Calculated properties

AsLa2Pd2Sn (P-6m2) (at 2 GPa) was studied in HSE06, where its volume equals 23.7 Å³ per atom.
Within r2SCAN, YZn2Al2 (I4/mmm) is found to have a volume of 18.1 Å³ per atom.
Within PBEsol, AsCaMg2Sb (P3m1) is found to have a volume of 25.4 Å³ per atom.
At3Cd (C2) was studied in TM, where its volume equals 42.8 Å³ per atom.
Within r2SCAN+rVV10, Bi2GeO5 (Cmc21) (+2% biaxial strain in the (001) plane) is found to have a volume of 14.8 Å³ per atom. When unstrained Bi2GeO5 (Cmc21) is measured, the volume is 14.46 Å³/atom (diffraction).
Within optB88-vdW, Ag2Br3Cl2Cs3 (I4/mmm) is found to have a volume of 37.3 Å³ per atom.
Within HSE06, Cd3In2GaP3Se3 (Cm) is found to have a volume of 26.1 Å³ per atom.
Within r2SCAN, CdGa2Se2Te2 (C2) is found to have a volume of 29.5 Å³ per atom.
Within vdW-DF3-opt1, scheelite-type ScVO4 (I41/a) is found to have a volume of 10.3 Å³ per atom. In experiments on ScVO4 (I41/amd), the volume is 11.79 Å³/atom (296 K, diffraction).
BiBr6KSr (P312) was studied in PBEsol, where its volume equals 38.6 Å³ per atom.
CN2Ni (R-3m) was studied in revPBE0, where its volume equals 10.3 Å³ per atom. Experimentally, CN2Ni (P63/mmc) has a volume of 9.98 Å³/atom (293 K, diffraction).
Within PET-OMAD-S+D3(BJ) (machine-learned potential), MgSiP2 (Cm) is found to have a volume of 20.2 Å³ per atom. In the lab, MgSiP2 (I-42d) shows a volume of 20.65 Å³/atom (diffraction).
Within r2SCAN, Al2InN4Sc (C2/m) (-1% biaxial strain in the (001) plane) is found to have a volume of 10.0 Å³ per atom.
rock salt NTi (-1% biaxial strain in the (111) plane) was studied in MEAM (force field), where its volume equals 9.4 Å³ per atom. Experiment gives unstrained NTi (Fm-3m) a volume of 9.51 Å³/atom (diffraction).
F6K2Zr (P-31m) was studied in SevenNet-l3i5 (machine-learned potential), where its volume equals 19.1 Å³ per atom. Experimentally, F6K2Zr (Cmcm) has a volume of 14.46 Å³/atom (diffraction).
Within HSE06, Li3VO4 (C2/m) is found to have a volume of 8.2 Å³ per atom. Experimentally, Li3VO4 (Pmn21) has a volume of 10.65 Å³/atom (diffraction).
Within optB86b-vdW, GaHfZn (Imma) is found to have a volume of 16.3 Å³ per atom.
LiPtScSn (F-43m) was studied in PBEsol, where its volume equals 16.7 Å³ per atom.
Within r2SCANh, Mg2Pb2S5Sn (R3m) (at 4 GPa) is found to have a volume of 21.4 Å³ per atom.
Within PBEsol, Al4AsP2Sb (I-4) is found to have a volume of 23.0 Å³ per atom.
Within AM05, Na2PSe4Tl (I-42m) (at 6 GPa) is found to have a volume of 23.4 Å³ per atom.
Within optB88-vdW, Hf8Fe3Ni (P422) is found to have a volume of 18.0 Å³ per atom.
Al2As2In3P3 (R3m) was studied in PET-OMat-S+D3(BJ) (machine-learned potential), where its volume equals 24.4 Å³ per atom.
In2LiNaSe4 (I-4) was studied in PET-OMat-S (machine-learned potential), where its volume equals 29.5 Å³ per atom.